First-principles data

DFT-PBE gives orthorhombic W$_3$VGe$_4$Si$_4$ (space group Imm2) (pressure: 7.5 GPa) a density of states within about 0.4 eV of the Fermi level of 0.274 states/eV per atom.
DFT-PBEsol gives cubic Zn$_2$Ti (space group Fd$\bar{3}$m) (initial space group R32) a density of states within about 0.4 eV of the Fermi level of 0.741 states/eV per atom, a spin polarisation near the Fermi level of -13.81 %, a largest spin moment on one atom of 0.770 μB and an energy relative to the P63/mmc structure of -17.42 meV/atom.
DFT-PBEsol predicts that trigonal Nb$_2$Ti$_2$ZrHfN$_6$ (space group P3m1) (ε$_{biax}$ = -1.2% in the (0001) plane) has a density of states within about 0.4 eV of the Fermi level of 0.377 states/eV per atom and a mean in-plane stress, positive in tension of -6.191 GPa.
optB88-vdW gives monoclinic Nb$_6$CN$_5$ (space group C2/m) (remark: doubtful: the cells may differ in a second way, such as a distortion that only some of them made, so their differences needn't come from the stated change) a density of states within about 0.4 eV of the Fermi level of 0.387 states/eV per atom.
revTPSS gives trigonal MoW$_2$TiS$_8$ (space group P3m1) (uniaxially strained by +3% along [11$\bar{2}$0], zero transverse strain) (remark: doubtful) a density of states within about 0.4 eV of the Fermi level of 0.134 states/eV per atom.
r2SCAN+D3(BJ) gives trigonal Al$_3$Ga$_3$N$_5$Sb (space group P3m1) a density of states within about 0.4 eV of the Fermi level of 0.097 states/eV per atom.
DFT-PBEsol gives bismuth-IV (space group Cmce) a density of states within about 0.4 eV of the Fermi level of 0.546 states/eV per atom.
DFT-PBEsol gives monoclinic V$_3$TiO$_8$ (space group P2/m) (ε$_{biax}$ = -1.5% in the (001) plane) a density of states within about 0.4 eV of the Fermi level of 0.441 states/eV per atom, a spin polarisation near the Fermi level of 71.84 %, a largest spin moment on one atom of 1.114 μB, an energy relative to the unstrained cell of 4.448 meV/atom and a mean in-plane stress, positive in tension of -4.583 GPa.
DFT-PBE gives Nb3MoO8 (space group C222) (-1.5% uniaxial strain along [001]) a density of states within about 0.4 eV of the Fermi level of 0.174 states/eV per atom.
In experiments on FeP (Pnma), the ordered moment is 0.41 μB (MnP type, for Fe, double-helix order). rev-vdW-DF2 predicts that MnP-type iron monophosphide (space group Pnma) has a density of states within about 0.4 eV of the Fermi level of 0.483 states/eV per atom and a largest spin moment on one atom of 0.611 μB.
rVV10 gives orthorhombic Si$_7$C$_9$ (space group Pmm2) (pressure: 1 GPa) a density of states within about 0.4 eV of the Fermi level of 0.072 states/eV per atom.
DFT-PBE predicts that Pb2 S1 Se1 Te2 (space group C2/m) has a density of states within about 0.4 eV of the Fermi level of 0.473 states/eV per atom.
DFT (LDA) predicts that hexagonal LiNa$_5$Se$_6$ (space group P$\bar{6}$2m) (pressure: 1.5 GPa) has a density of states within about 0.4 eV of the Fermi level of 0.366 states/eV per atom.
DFT-PBEsol predicts that MgTi4O8 (space group R-3m) (+1% biaxial strain in the (0001) plane) has a density of states within about 0.4 eV of the Fermi level of 0.330 states/eV per atom, an energy relative to the unstrained cell of 2.170 meV/atom and a mean in-plane stress, positive in tension of 3.225 GPa.
DFT (LDA) gives trigonal Pt$_4$S$_3$Se$_5$ (space group P3m1) a density of states within about 0.4 eV of the Fermi level of 0.195 states/eV per atom.
PW91 gives W2ZrN3 (space group P3m1) (on the lattice of W2MoN3) a density of states within about 0.4 eV of the Fermi level of 0.470 states/eV per atom.
DFT (r2SCAN) gives Sc2Pt8GaSb (space group R3m) (at 12 GPa) a density of states within about 0.4 eV of the Fermi level of 0.413 states/eV per atom.
DFT-PBEsol predicts that orthorhombic Ti$_3$HfSi$_8$ (space group C222) (ε$_{biax}$ = +2% in the (001) plane) has a density of states within about 0.4 eV of the Fermi level of 0.362 states/eV per atom and a mean in-plane stress, positive in tension of 6.911 GPa.
LAK predicts that ZrTi3Si8 (space group Amm2) has a density of states within about 0.4 eV of the Fermi level of 0.256 states/eV per atom.
Experiment gives FeSrO2 (P4/mmm) an ordered moment of 3.6 μB (for Fe, at 10 K, by neutron diffraction, on a powder). DFT (LDA) predicts that tetragonal FeSrO$_2$ (space group P4/mmm) (ferromagnetic (001) planes stacked antiferromagnetically) has a density of states within about 0.4 eV of the Fermi level of 0.565 states/eV per atom, a largest spin moment on one atom of 2.097 μB and an energy relative to the ferromagnetic start of 94.09 meV per Fe atom.
DFT-PBEsol gives monoclinic Zr$_4$Hf$_2$C$_3$N$_3$ (space group Cm) a density of states within about 0.4 eV of the Fermi level of 0.253 states/eV per atom.
TPSS predicts that orthorhombic AgNi$_4$Pt$_2$Fe$_5$ (space group Pmm2) (+2.25% shear deformation between [010] and [001]) has a density of states within about 0.4 eV of the Fermi level of 0.770 states/eV per atom, a spin polarisation near the Fermi level of -49.51 % and a largest spin moment on one atom of 2.848 μB.
DFT-PBEsol gives Mn3S2Se (space group I-4m2) (spins ferromagnetic) (remark: doubtful) a density of states within about 0.4 eV of the Fermi level of 0.546 states/eV per atom and a spin polarisation near the Fermi level of -21.75 %.
PW91 gives hexagonal NbTaN$_2$ (space group P$\bar{6}$) (ε$_{biax}$ = -1.5% in the (0001) plane) a density of states within about 0.4 eV of the Fermi level of 0.128 states/eV per atom.
rSCAN predicts that hexagonal Ru$_7$Si$_4$ (space group P$\bar{6}$m2) (in the unit cell of Ni$_7$Si$_4$) has a density of states within about 0.4 eV of the Fermi level of 0.769 states/eV per atom.
PBE+D3(BJ) predicts that orthorhombic MoWV$_2$S$_8$ (space group Pmm2) (ε$_{biax}$ = -0.8% in the (010) plane) (remark: doubtful) has a density of states within about 0.4 eV of the Fermi level of 0.460 states/eV per atom.
DFT-PBE predicts that monoclinic W$_2$VNb (space group P2/m) (P2/m atomic arrangement with 50% mixed pairs) has a density of states within about 0.4 eV of the Fermi level of 0.786 states/eV per atom.
DFT (r2SCAN) gives Ni4O5 (space group Cmcm) a density of states within about 0.4 eV of the Fermi level of 0.486 states/eV per atom, a spin polarisation near the Fermi level of 38.21 % and a largest spin moment on one atom of 1.508 μB.
DFT (r2SCAN) gives monoclinic Mo$_5$W$_3$N$_8$ (space group Cm) a density of states within about 0.4 eV of the Fermi level of 0.338 states/eV per atom.
optB88-vdW predicts that trigonal Ti$_4$HfSe$_{10}$ (space group P$\bar{3}$m1) (ε$_{biax}$ = +2.4% in the (0001) plane) has a density of states within about 0.4 eV of the Fermi level of 0.281 states/eV per atom, an energy relative to the unstrained cell of 10.47 meV/atom and a mean in-plane stress, positive in tension of 2.916 GPa.
DFT (r2SCAN) predicts that trigonal In$_4$GeTe$_7$ (space group P$\bar{3}$m1) has a density of states within about 0.4 eV of the Fermi level of 0.324 states/eV per atom.
DFT (LDA) predicts that YAl₂BN₄ (space group Amm2) has a density of states within about 0.4 eV of the Fermi level of 0.113 states/eV per atom.